With PBEsol, we obtain for Hf1 Mo3 Nb2 (Amm2) (on the lattice of TiNb2Mo3) a theoretical bandgap of 0.00 eV.

Calculations on Cd2Zn2STe2Se (Pm) with RS-DDH yield a theoretical bandgap of 1.10 eV.

Calculations on Ca2 Ni2 V1 (C2/m) with PBEsol yield a theoretical bandgap of 0.00 eV.

Calculations on C1 Nb1 Ta1 Te2 (C2/m) with HISS yield a theoretical bandgap of 0.00 eV.

Calculations on Rb2HfCl4Br2 (I4/m) with PBEsol yield a theoretical bandgap of 3.66 eV.

Calculations on Mo3Ir (Pm-3n) (at 7.5 GPa) with LDA yield a theoretical bandgap of 0.00 eV. When Mo3Ir (Pm-3n) at ambient pressure is measured, the band gap is 0 eV (a metal, no gap).

With LDA, we obtain for In2 Ni2 Te1 (P-6m2) a theoretical bandgap of 0.00 eV.

With DD-RSH-CAM, we obtain for S1 Se2 (C2) a theoretical bandgap of 2.85 eV.

With HSE06+D3(BJ), we obtain for S2 Se4 Sn3 (P3m1) (-1% uniaxial strain along [0001]) a theoretical bandgap of 1.37 eV.

Calculations on Ge2 S1 Se1 Te2 (C2) (on the lattice of Sn2SSeTe2) with HSE06 yield a theoretical bandgap of 1.12 eV.

With WC, we obtain for NiAu2CuSn2 (Immm) a theoretical bandgap of 0.00 eV.

Calculations on Mg1 Sc1 Ti1 (P3m1) with HSE06 yield a theoretical bandgap of 0.00 eV.

Calculations on GaAlN2 (P-4m2) (+1.6% biaxial strain in the (001) plane) with mBJ yield a theoretical bandgap of 3.74 eV.

With PBEsol+SOC, we obtain for Cu1 Gd1 Ge2 Mn1 (I-4m2) a theoretical bandgap of 0.00 eV.

With HSE06, we obtain for Ag2 Cd1 Ge1 Te4 (I-42m) (on the lattice of Ag2CdSiTe4) a theoretical bandgap of 0.57 eV.

Calculations on La2 Mg1 O6 Sn1 (R-3) (+2.4% uniaxial strain along [0001]) with HISS yield a theoretical bandgap of 7.18 eV.

Calculations on Sn2WS5Se (P3m1) with HSE06 yield a theoretical bandgap of 0.00 eV.

Calculations on C1 Cu1 Mo2 (P63/mmc) with MS-B86bl yield a theoretical bandgap of 0.00 eV.

Calculations on Al1 Be1 Ga1 Te4 (I-4) (+1.6% biaxial strain in the (001) plane) with evGW0@r2SCAN yield a theoretical bandgap of 2.18 eV.

Calculations on SnSi4 (I-4m2) with HSE06 yield a theoretical bandgap of 0.73 eV.

With HSE03, we obtain for Ag1 Pd2 Sr2 (Immm) (+1.5% shear strain between [010] and [100]) a theoretical bandgap of 0.00 eV.

Calculations on Cu4 S3 Se5 Si2 Zn2 (P1) (+4.5% shear strain between [001] and [100]) with GW (G0W0 from HSE06) yield a theoretical bandgap of 2.16 eV.

Calculations on C1 O1 Y1 (C2/m) (on the lattice of LaCO) with r2SCAN yield a theoretical bandgap of 3.92 eV.

With HISS, we obtain for hexagonal FeGe (P6/mmm) a theoretical bandgap of 0.00 eV. When it is measured, the band gap is 0 eV (hexagonal kagome (CoSn type), metallic, no gap).

Calculations on Ga2PSb (P3m1) (+0.5% uniaxial strain along [1-100]) with mBEEF yield a theoretical bandgap of 0.00 eV.

Calculations on As2 Ca2 Ga1 In1 (P4mm) (at 3 GPa) with HISS yield a theoretical bandgap of 0.00 eV.

With SCAN, we obtain for Ge2 La1 Si1 Ti1 (I-4m2) a theoretical bandgap of 0.00 eV.

Calculations on K2NiF4-type Ca2SiO4 (I4/mmm) with optPBE-vdW yield a theoretical bandgap of 4.40 eV.

Calculations on Hg1 O2 Rb2 (I4/mmm) (-3% biaxial strain in the (110) plane, other dimensions held) with HSE06@PBE yield a theoretical bandgap of 3.57 eV.

With HSEsol, we obtain for C3 Mg2 N6 Zn1 (C2/m) a theoretical bandgap of 4.32 eV.

Calculations on Ba3 Li4 P4 Sr1 (C2/m) with PBEsol yield a theoretical bandgap of 0.91 eV.

With HSE06, we obtain for F6 Sr1 Ti1 (R-3m) a theoretical bandgap of 6.58 eV.